Task: estimate the PET-OMat-S (machine-learned potential) result for Fe2RhAu (C2/m).
Answer: mean atomic volume 14.1 Å³ per atom

Q: What does SCAN+rVV10 give for Hf1 O1 Ti1 (No. 156)?
A: The mean atomic volume is 13.5 Å³ per atom.

Experimentally, NiSi (Pnma) has a volume of 12.15 Å³/atom (diffraction).
Q: What does TM give for B20 NiSi?
A: The mean atomic volume is 11.1 Å³ per atom.

Q: What does DFT (PBEsol) give for Au3 In2 P5 (No. 160)?
A: The mean atomic volume is 22.4 Å³ per atom.

Q: What does SG4 give for Fe1 Mn2 Ni1 (No. 25) (at p = 6 GPa) (remark: without LO-TO splitting)?
A: The ω_max(Γ) is 350 cm⁻¹.

Q: What does DFT-LDA give for F6 K2 Pb1 Sn1 (No. 6) (remark: doubtful)?
A: The electron effective mass m* is 1.04 m_0.

Task: estimate the LAK result for Ge1 P1 Ru2 Y1 (No. 107) (remark: doubtful: it includes the strain energy of another functional's geometry).
Answer: heat of formation -0.93 eV per atom

Task: estimate the HSE06 hybrid DFT result for Ag1 La2 Si1 (No. 47) (remark: without LO-TO splitting).
Answer: ω_max(Γ) 233 cm⁻¹

Q: What does DFT-LDA give for B3 In1 P2 Sb2 (No. 35)?
A: The heat of formation is 0.33 eV per atom.

Task: estimate the r2SCAN meta-GGA result for cubic HfV2 (No. 227) (in the TaV2 lattice).
Answer: density of states N(E) averaged over approximately EF ± 0.2 eV 1.881 states/eV per atom

Q: What does DFT (PBEsol) give for chalcopyrite MgSiP2 (No. 122) (-1% uniaxial strain parallel to [110])?
A: The elastic strain energy is 0.463 meV/atom and the axial stress under uniaxial loading (tensile positive) is -0.720 GPa.

Q: What does DFT (PBEsol) give for Co4 Ni1 Sc5 (No. 123) (+2.4% uniaxial strain parallel to [100]) (remark: without LO-TO splitting)?
A: The ω_max(Γ) is 307 cm⁻¹.

Q: What does vdW-DF2 give for RbCsMgBr2Cl2 (I4mm)?
A: The direction-averaged hole mass mh (harmonic mean) is 1.998 m_0 and the ΔH_mix relative to RbCsMgCl4 (I4mm) and RbCsMgBr4 (I4mm) is -25.89 meV/atom.

Task: estimate the rigid-ion Morse (force field) result for Mg1 O6 Sr1 Ti2 (No. 225).
Answer: Debye temperature from elastic constants 700.2 K

Q: What does HSE06 hybrid DFT give for ordered In0.75Al0.25Sb (No. 121)?
A: The wavenumber of the lowest-lying optical phonon at the Brillouin zone centre (negative if imaginary) is 47.88 cm⁻¹.

Q: What does DFT (PBEsol) give for Cu2 Pt3 (No. 164)?
A: The wavenumber of the lowest-lying optical phonon at the Brillouin zone centre (negative if imaginary) is 75.09 cm⁻¹.

Q: What does DFT-LDA give for Mo1 Ni1 Pt1 Ti1 (No. 47) (in the VMoPtNi lattice)?
A: The magnetization M is 0.00 μB/atom.

Task: estimate the DFT (PBEsol) result for Co1 Ge4 Ni1 (No. 65).
Answer: density of states N(E) averaged over approximately EF ± 0.4 eV 0.406 states/eV per atom and highest Γ-point phonon frequency of the simulation cell 322.4 cm⁻¹

Task: estimate the PET-OMat-S (machine-learned potential) result for ordered Zn0.25Cd0.75S0.25Se0.5Te0.25 (No. 8).
Answer: mean atomic volume 28.7 Å³ per atom

Q: What does r2SCAN meta-GGA give for Ga1 In1 N4 Sc1 Y1 (No. 6)?
A: The mean Sc–neighbor distance (4 nearest neighbors) is 2.116 Å and the mean Y–neighbor distance (4 nearest neighbors) is 2.215 Å.

Q: What does M06-2X give for Ag1 Bi1 Cr2 F8 (No. 97)?
A: The magnetization M is 0.67 μB/atom.

Q: What does r2SCAN meta-GGA give for Ag2 Lu2 O5 Se2 Sr3 (No. 139)?
A: The heat of formation is -2.58 eV per atom.

Q: What does DFT-LDA give for ZrIrGe (P-62m)?
A: The density of states N(E) averaged over approximately EF ± 0.2 eV is 0.563 states/eV per atom.

Q: What does r2SCAN meta-GGA give for Ba1 Ca2 Zn2 (No. 65)?
A: The density of states N(E) averaged over approximately EF ± 0.2 eV is 0.874 states/eV per atom.